Calculated properties

| formula | space group | case | functional | remark | result | experiment |
|---|---|---|---|---|---|---|
| KVO3·H2O | Pna21 | compare: mixture | LDA against the same mixture | - | energy in LDA above the mixture of its competing phases 17 meV per atom | - |
| F8Ge5O6 | C2/m, no. 12 | (010) facet | r2SCAN+rVV10 | - | surface energy 0.15 J/m2 | - |
| AlCu2 | I4/mmm, no. 139 | - | r²SCAN | - | formation energy -0.22 eV/atom | AlCu2 (γ): formation enthalpy = -68.9 kJ/mol |
| AsCl14Ge2Na | P-31c, no. 163 | - | vdW-DF-cx | - | volume 31.4 Å³/atom | - |
| LaMo3Ta5Ti | P4/nmm, no. 129 | - | r²SCAN | - | density 12.20 g/cm³; cohesive energy 6.61 eV/atom; states at Fermi level 0.967 per eV per atom | - |
| K2Li6Pd | R-3m, no. 166 | - | r²SCAN | - | net magnetic moment 0.00 μB/atom | - |
| La4Rh8P9 | Cmcm | - | r²SCAN | - | density 7.65 g/cm³; energy above competing phases -10 meV/atom; cohesive energy 5.49 eV/atom; states at Fermi level 0.40 per eV per atom | - |
| La2ScAlO6 | R-3 | - | r²SCAN | - | calculated least direct gap 4.90 eV | - |
| system (HF)2(HCl)(NH2F) | - | - | B3LYP-D3(BJ) | - | largest H-F stretch 7.38 pm | - |
| AsBe4GaTe4 | R3m, no. 160 | - | HSE06 | - | calculated band gap 1.42 eV | - |
| K2PtF6 (potassium hexafluoroplatinate) | Pnnm, no. 58 | - | r2SCAN+rVV10 | - | net magnetic moment 0.00 μB/atom | - |
| NiAs-type niobium(II) sulfide | P63/mmc, no. 194 | - | PBE | - | volume 15.6 Å³/atom | volume = 15.42 Å³/atom (diffraction) |
| 10^18.68 cm⁻³ Na-doped SnSe from growth at 350 °C and anion share 1 | - | - | VASP (PBEsol with hybrid band edges) | in holes, at the solubility limit | log10 of the doping limit per cm³ 19.62 | - |
| B2CeIr2 | I4/mmm, no. 139 | - | LDA | - | largest atomic moment 0.28 μB; magnetisation 0.05 T; size of the spin polarisation at Fermi level 50 % | - |
| F7KPbZr | Cmcm, no. 63 | - | r²SCAN | - | formation energy -3.41 eV/atom | - |
| Ga7Pd5 | R-3m, no. 166 | - | r²SCAN | - | calculated band gap 0.00 eV | - |
| BrClMn | P2/m, no. 10 | - | r2SCAN+rVV10 | - | density 3.83 g/cm³; energy above competing phases 4 meV/atom; cohesive energy 3.52 eV/atom | - |
| A15 PtV3 | Pm-3n, no. 223 | (110) facet | PBE | - | surface energy 2.80 J/m2 | - |
| MgTe–ZnTe alloy (40% ZnTe) with Li and Al doping concentrations of 10^20.6 and 10^20.3 cm⁻³, respectively, grown at 1000 °C with anion share 1 | - | - | VASP (PBEsol) | - | log10 of the holes per cm³ 19.73; log10 of the solubility per cm³ 21.35; supersaturation -0.149 eV | - |
| K2TiF6 (potassium hexafluorotitanate(IV)) | P63mc, no. 186 | - | HSE06 | - | calculated band gap 7.21 eV | - |
| Ir3Lu5 | P63/mcm, no. 193 | - | r²SCAN | - | calculated band gap 0.00 eV | - |
| 4H-SiC crystal grown in hydrogen (10^−1 bar, 2000 °C, anion share 0.5) with Al incorporated at 10^17.5 cm⁻³ and then heat-treated at 1200 °C | - | - | Our DFT code (r2SCAN) | hydrogen from H2 or its compound with the anion, whichever gives it the lower chemical potential | log10 of the holes per cm³ 17.09; acceptor level 0.160 eV; log10 of the compensating charge per cm³ 13.54; log10 of the solubility per cm³ 20.39; supersaturation -1.95 eV | - |
| AlTeZr | Cmcm, no. 63 | - | PBE | - | formation energy -0.55 eV/atom | - |
| BaCa2Sb2 | Pnma, no. 62 | - | r²SCAN | - | volume 36.3 Å³/atom | - |